hexagonal WSi2, -1% uniaxial strain along [0001]; vdW-DF3-opt1; atomic volume: 13.5 A^3/atom [experiment: unstrained WSi2 (I4/mmm): volume 13.48 Å³/atom (diffraction)]
Zr3NiGe2Si2 in Pmm2, no. 25, at 10 GPa; DFT-r2SCAN; atomic volume: 16.0 A^3/atom
Sc3SiS2 in Immm, -1% biaxial strain in the (001) plane; DFT-PBEsol; atomic volume: 17.7 A^3/atom
Ti4CoNiAl5 in Pm, -2% biaxial strain in the (010) plane; DFT-HSE06; atomic volume: 14.9 A^3/atom
rutile WO2 in P42/mnm; AM05; atomic volume: 11.0 A^3/atom [experiment: WO2 (P21/c): volume 11.09 Å³/atom (diffraction)]
Cs2Zn2AsP in P-6m2; DFT-r2SCAN; atomic volume: 29.6 A^3/atom
NaSnTe2 in I4/mcm, no. 140; DFT-r2SCAN; atomic volume: 31.9 A^3/atom
URuGa5 in P4/mmm, no. 123, +1.6% uniaxial strain along [001]; DFT-PBEsol; atomic volume: 17.6 A^3/atom